First-principles data

Al7P5As2 in Cm by HSE06 -> calculated widest gap near the Fermi level 2.110 eV, calculated gap between filled and empty levels 2.110 eV
strontium lutetium oxide in Cmcm, No. 63, Ca_Sr, 1-in-4 replacement by r²SCAN -> calculated widest gap near the Fermi level 3.463 eV, calculated gap between filled and empty levels 3.463 eV
Mg2CdTeO6 in R3 by CAM-B3LYP -> calculated widest gap near the Fermi level 6.830 eV, calculated gap between filled and empty levels 6.830 eV
pyrite-type SnO2 in Pa-3 by HISS -> calculated widest gap near the Fermi level 4.086 eV, calculated gap between filled and empty levels 4.086 eV [experiment: SnO2 (P42/mnm): band gap 3.7 eV (n-type)]
Ga4Al4Te3Se5 in P3m1, P substituting for Te (site 1 of 3), 1 in 9 by HISS -> calculated widest gap near the Fermi level 0.707 eV, calculated gap between filled and empty levels 0.332 eV, largest spin moment on one atom 0.321 μB
LiNbO3-type MgTiO3 in R3c, Ag substituting for Mg, 1 in 8 by HSE06 -> calculated widest gap near the Fermi level 2.401 eV, calculated gap between filled and empty levels 1.326 eV, net spin moment of the cell 1 μB, largest spin moment on one atom 0.512 μB [experiment: undoped MgTiO3 (R-3): band gap 3.7 eV (298 K)]
Sr2MgMoO6 in P-1, Cl substituting for O (site 1 of 3), 1 in 24 by DD-RSH-CAM -> calculated widest gap near the Fermi level 2.574 eV, calculated gap between filled and empty levels 1.612 eV, largest spin moment on one atom 0.589 μB [experiment: undoped Sr2MgMoO6 (P-1): optical gap 2.7 eV (at room temperature, from the onset of optical absorption)]
Sr3InRhO6 in R-3c, Ni substituting for Rh, 1 in 4 by DD-PBE0 -> calculated widest gap near the Fermi level 2.850 eV, calculated gap between filled and empty levels 0.000 eV, net spin moment of the cell 1 μB, largest spin moment on one atom 1.186 μB
2H-MoTe2 in P63/mmc, V substituting for Mo, 1 in 8 by DSH (remark: doubtful) -> calculated widest gap near the Fermi level 0.252 eV, calculated gap between filled and empty levels 0.252 eV [experiment: undoped MoTe2 (2H, P63/mmc): band gap 1.0 eV]
FeCrTl2F6 in I4/mmm, No. 139, Zn_Tl, 1-in-6 replacement by r²SCANh -> calculated widest gap near the Fermi level 1.278 eV, calculated gap between filled and empty levels 0.000 eV, net spin moment of the cell 23 μB, largest spin moment on one atom 3.735 μB
CdAg4Ge2S7 in Cc, No. 9, Si_S (site 7 of 7), 1-in-14 replacement by r²SCAN -> calculated widest gap near the Fermi level 1.043 eV, calculated gap between filled and empty levels 1.043 eV
SrBaSe2O8 in R-3, No. 148 by r²SCAN+D3(BJ)-ATM -> calculated widest gap near the Fermi level 4.879 eV, calculated gap between filled and empty levels 4.879 eV
InLa3O6 in Cmc2_1, No. 36 by TASK -> calculated widest gap near the Fermi level 4.323 eV, calculated gap between filled and empty levels 4.323 eV
BeHg3Te4 in I-42m by CAM-B3LYP -> calculated widest gap near the Fermi level 3.048 eV, calculated gap between filled and empty levels 3.048 eV
zinc-blende ZnS in F-43m, Mo substituting for Zn, 1 in 16 by HSE06 -> calculated widest gap near the Fermi level 2.010 eV, calculated gap between filled and empty levels 1.411 eV [experiment: undoped ZnS (sphalerite, F-43m): band gap 3.7 eV (0 K)]
Al4BaS7 in Pmn2_1, No. 31, P_S (site 3 of 4), 1-in-14 replacement by DD-RSH-CAM -> calculated widest gap near the Fermi level 2.616 eV, calculated gap between filled and empty levels 2.616 eV, net spin moment of the cell 1 μB, largest spin moment on one atom 0.351 μB
La2CaSe4 in P2/m, No. 10, Bi_Ca, 1-in-4 replacement by HSE06 (remark: doubtful) -> calculated widest gap near the Fermi level 2.030 eV, net spin moment of the cell 0.000 μB, largest spin moment on one atom 0.004 μB
Sn3HfS4Se4 in P3m1, No. 156, V_Sn^{×} (site 1 of 3), calculated in a cell of 36 atoms by revPBE0 -> calculated widest gap near the Fermi level 2.188 eV, calculated gap between filled and empty levels 2.188 eV
Al5GaP6 in P31m, No. 157, O_P (site 2 of 3), 1-in-18 replacement by PBEsol -> calculated widest gap near the Fermi level 0.815 eV, calculated gap between filled and empty levels 0.000 eV
Pb2SeTe in C2/m, No. 12, Sb_Pb (site 2 of 2), 1-in-18 replacement by r²SCAN (remark: doubtful: the cells may differ in a second way, such as a distortion that only some of them made, so their differences needn't come from the stated change) -> calculated widest gap near the Fermi level 0.895 eV [experiment: undoped PbSe0.5Te0.5 (alloy, Fm-3m): band gap 0.3 eV (300 K, optical gap)]
IrLiCs2Br6 in P-3m1, No. 164, Te_Br, 1-in-18 replacement by DD-RSH-CAM (remark: doubtful) -> calculated widest gap near the Fermi level 2.618 eV
SnGeS2Se2 in P3m1 by GW (G0W0@r²SCAN) -> calculated widest gap near the Fermi level 0.833 eV, calculated gap between filled and empty levels 0.833 eV
AlGaS3 in R32, No. 155, Se_S (site 1 of 2), 1-in-24 replacement by HSE06+SOC -> calculated widest gap near the Fermi level 2.267 eV, calculated gap between filled and empty levels 2.267 eV
hafnium trisulfide in P2_1/m, No. 11 by GW (G0W0@HSE06) -> calculated widest gap near the Fermi level 2.269 eV, calculated gap between filled and empty levels 2.269 eV [experiment: optical gap 2.8 eV (ZrSe3 type, optical absorption)]
Ga2In3N5 in I-4m2, No. 119 by r²SCAN -> calculated widest gap near the Fermi level 0.424 eV, calculated gap between filled and empty levels 0.424 eV
potassium plumbate in Cmc2_1, No. 36, Bi_Pb, 1-in-6 replacement by r²SCAN+rVV10 -> calculated widest gap near the Fermi level 1.187 eV, calculated gap between filled and empty levels 0.174 eV
Ti3Si5C8 in Pm by revPBE0 -> calculated widest gap near the Fermi level 2.616 eV, calculated gap between filled and empty levels 2.616 eV
AlInPSb in P222_1, No. 17, Sn_Sb, 1-in-8 replacement by r²SCAN+rVV10 -> calculated widest gap near the Fermi level 0.358 eV, calculated gap between filled and empty levels 0.000 eV
Al4SnO7 in Pmn2_1, No. 31, Bi_Sn, 1-in-4 replacement by r²SCAN (remark: doubtful: the cell isn't fully relaxed) -> calculated widest gap near the Fermi level 2.171 eV, calculated gap between filled and empty levels 0.935 eV
Sn2Ge3Se4Te in Cm, neutral Sn vacancy (next to 5 Se and 1 Te), 30-atom cell by B3PW91 -> calculated widest gap near the Fermi level 0.439 eV, calculated gap between filled and empty levels 0.000 eV
MoFr2OCl5 in I4mm, No. 107 by r²SCAN+rVV10 -> calculated widest gap near the Fermi level 1.431 eV, calculated gap between filled and empty levels 1.431 eV
CaBaLi2P2 in P-3m1, No. 164 by vdW-DF3-opt1 -> calculated widest gap near the Fermi level 0.622 eV, calculated gap between filled and empty levels 0.622 eV